SrCaO2 (space group I4_1/amd, #141) (ε_[110] = -1.5%, uniaxial) was studied in DFT-PBEsol, where its calculated minimum direct energy gap equals 3.302 eV.
Within MACE-MPA-0 (machine-learned potential), Ru2W3C2N3 (space group P-6m2, #187) (remark: without LO-TO splitting) is found to have an ω_max(Γ) of 450 cm⁻¹.
B2 WMo was studied in DFT-r2SCAN, where its crystal density equals 14.74 g/cc, its mean nearest-neighbour distance equals 2.736 Å, its a-axis lattice constant equals 3.159 Å and its shortest interatomic distance involving W equals 2.736 Å.
Ba2CoZnO2Se2 (space group P3m1, #156) (at the lattice parameters of Sr2CoZnO2Se2) was studied in DFT-r2SCAN, where its wavenumber of the lowest-lying optical phonon at the Brillouin zone centre (negative if imaginary) equals 63.41 cm⁻¹.
Within optB88-vdW, LuCuO2 (space group P63/mmc) (-1% biaxial strain in the (10-10) plane) is found to have a total energy per atom referenced to zero strain of 2.413 meV atom⁻¹ and a ⟨σ∥⟩ (tension positive) of -2.688 GPa.
Within DFT-r2SCAN, TaNb2Sn3Se6 (space group P-62m, #189) is found to have an ω_max(Γ) of the simulation cell of 312.9 cm⁻¹.
Within DFT-HSE06, FrTlInCl3 (space group Cmmm) (remark: doubtful: it includes the strain energy of another functional's geometry) is found to have an excess enthalpy over a mechanical mixture of I4/mmm FrTl2Cl3 and I4/mmm FrIn2Cl3 of 0.514 meV atom⁻¹.
Within DFT (LDA), YAlN2 (space group P3m1) (+3% uniaxial strain along [1-100]) is found to have a calculated minimum direct energy gap of 2.206 eV.
Within DFT (LDA), MnPd2Pb (space group Fm-3m, #225) ((001) biaxial strain, ε = +1.2%) is found to have a density of states N(E) averaged over approximately EF ± 0.2 eV of 0.575 states/eV per atom, a ⟨vF⟩ of 5.341 10⁵ m/s, a spin polarization near EF of -7.61 % and a largest on-site spin moment of 3.936 μB.
Within DFT-r2SCAN, In4GaP2Sb3 (space group R3m, #160) ((0001) biaxial strain, ε = +1.6%) is found to have an out-of-plane strain normal to (0001) of -0.854 %.
Within rigid-ion Morse (force field), MgZnO2 (space group P4/nmm, #129) ((001) biaxial strain, ε = -1%) is found to have a total energy per atom referenced to zero strain of 2.041 meV atom⁻¹ and a ⟨σ∥⟩ (tension positive) of -3.615 GPa.
AgCuSi (space group P-6m2, #187) was studied in DFT-HSE06, where its incompressibility equals 107 GPa.
Within DFT-PBEsol, Ti6C3N2 (space group C2/m, #12) (remark: without LO-TO splitting) is found to have an ω_max(Γ) of 743 cm⁻¹.
NbRu2Fe (space group I4/mmm, #139) was studied in PET-OMat-S (machine-learned potential), where its V/N equals 15 Å³/atom.
Within DFT-PBEsol, TaTiN (space group P-3m1) is found to have a wavenumber of the lowest-lying optical phonon at the Brillouin zone centre (negative if imaginary) of 96.01 cm⁻¹, a basal-plane resistivity due to electron-phonon scattering at 300 K of 28.09 micro-ohm cm, a phonon-limited electrical resistivity ρc at 300 K of 19.82 micro-ohm cm, an electron-phonon coupling strength λ of 0.282 and an electron mean free path (EMFP) at 300 K of 9.512 nm.
Mg2In (space group P-62m, #189) was studied in DFT-PBEsol (remark: doubtful), where its density of states N(E) averaged over approximately EF ± 0.2 eV equals 0.343 states/eV per atom.
Zn3N2 (space group R-3c) was studied in DFT-HSE06, where its calculated E_gap equals 1.0 eV. Experimentally, Zn3N2 (Ia-3) has a band gap of 0.99 eV (film, optical gaps extrapolated to remove the Moss-Burstein shift).
Within DFT-r2SCAN, Ta3AlC2 (space group P6_3/mmc, #194) (under uniaxial strain of +1.5% in the [1-100] direction, other dimensions fixed) is found to have a calculated E_gap of 0.0 eV.
ZrTiPt (space group P4/nmm, #129) was studied in DFT-HSE06, where its C33 equals 171.7 GPa, its C44 equals 86.04 GPa, its Poisson's ratio (Hill) equals 0.331, its polycrystalline longitudinal elastic wave velocity vl equals 4.807 km/s, its S-wave velocity of the polycrystalline material equals 2.416 km/s and its Debye temperature derived from elastic moduli equals 308.6 K.
Within WC, NaAlAsH (space group P6_3mc, #186) is found to have a ΔHf of -0.5 eV per atom.
Within DFT-PBEsol, Li5YO4 (space group C2/m, #12) (remark: doubtful) is found to have an orientationally averaged effective hole mass (harmonic average) of 1.242 m_0.
hR24-WB3 (space group R-3m, #166) was studied in SG4, where its V/N equals 9 Å³/atom.
ZrNbAs (space group I4/mmm, #139) ((001) biaxial strain, ε = -1.6%) was studied in PET-OMAD-S (machine-learned potential), where its V/N equals 18 Å³/atom.
Within OFR2, CaCdCu4O6 (space group Pmm2, #25) is found to have a density of states N(E) averaged over approximately EF ± 0.4 eV of 0.287 states/eV per atom.
Within DFT-PBEsol, Ni2Ge2STe3 (space group R3m, #160) is found to have a ΔHf of -0.1 eV per atom.
Within DFT-r2SCAN, NaInSTe (space group Cc, #9) (at the lattice parameters of NaGaSTe) is found to have a static k value of 9.
LaAuZnSb2 (space group P3m1, #156) was studied in DFT-r2SCAN, where its V/N equals 28 Å³/atom.
Ti2Pt2InSb (space group I-42d, #122) was studied in PET-MAD-S 1.6+D3(BJ) (machine-learned potential), where its incompressibility equals 136 GPa.
Within DFT (LDA), Pb2Zn2STe3 (space group Pm, #6) (remark: without LO-TO splitting) is found to have an ω_max(Γ) of 279 cm⁻¹.
Within SevenNet-0 (machine-learned potential), Mg3N2 (space group P6_3/mmc, #194) ((0001) biaxial strain, ε = -0.75%) is found to have a total energy per atom referenced to zero strain of 1.234 meV atom⁻¹ and a ⟨σ∥⟩ (tension positive) of -2.073 GPa.
Within DFT-PBEsol, Zr2S (space group P6_3/mmc, #194) is found to have a wavenumber of the lowest-lying optical phonon at the Brillouin zone centre (negative if imaginary) of 76.46 cm⁻¹.
InGaTe2 (space group P3m1, #156) was studied in HSE12s, where its calculated minimum direct energy gap equals 0.961 eV.